Simulation summary

Task: estimate the PBE result for bismuth gallium oxide (BiGaO3) in I4/mcm.
Answer: volume 12 Å³ per atom

Q: What does MACE-MPA-0 (machine-learned potential) give for Ge3Sn3N8 in P-6?
A: The volume is 15 Å³ per atom.

Task: estimate the MACE-MPA-0 (machine-learned potential) result for rock-salt cesium fluoride.
Answer: volume 28 Å³ per atom
As measured, it has a volume of 27.11 Å³/atom (diffraction).

Q: What does PBEsol give for zirconium molybdenum sulfide (ZrMoS5) in I4mm (external pressure of 2 GPa)?
A: The volume is 33 Å³ per atom.

Task: estimate the PET-OMat-S+D3(BJ) (machine-learned potential) result for tin disulfide in Fd-3m (-1.6% uniaxial strain parallel to [111]).
Answer: volume 23 Å³ per atom

Q: What does r2SCAN+D3(BJ) give for vanadium niobium carbide (V2NbC3) in P-3m1?
A: The volume is 10 Å³ per atom.

Q: What does SevenNet-l3i5+D3(BJ) (machine-learned potential) give for TaNbP2 in Imm2?
A: The volume is 16 Å³ per atom.

Task: estimate the Tersoff (force field) result for Ge5Si3 in P3m1.
Answer: volume 22 Å³ per atom

Task: estimate the PBE result for β-germanium nitride.
Answer: volume 13 Å³ per atom

Task: estimate the PW91 result for WSiC2 in P3m1.
Answer: volume 12 Å³ per atom

Task: estimate the PBE+U result for BaSmMnO4 in Aem2.
Answer: volume 14 Å³ per atom

Q: What does r2SCAN give for Sc2GeSnO7 in Cm?
A: The volume is 13 Å³ per atom.

Q: What does r2SCAN+rVV10 give for boron phosphide in P-6m2?
A: The volume is 16 Å³ per atom.
When BP (F-43m) is measured, the volume is 11.68 Å³/atom (diffraction).

Q: What does rev-vdW-DF2 give for anatase hafnia?
A: The volume is 14 Å³ per atom.
When HfO2 (P21/c) is measured, the volume is 11.53 Å³/atom (diffraction).

Task: estimate the PBEsol result for Ga2Al3P2As3 in R3m (+2% uniaxial strain parallel to [1-100]).
Answer: volume 22 Å³ per atom

Task: estimate the PET-MAD-S 1.6 (machine-learned potential) result for strontium zirconium niobium oxide (Sr2ZrNbO6) in P4/mmm (external pressure of 12 GPa).
Answer: volume 13 Å³ per atom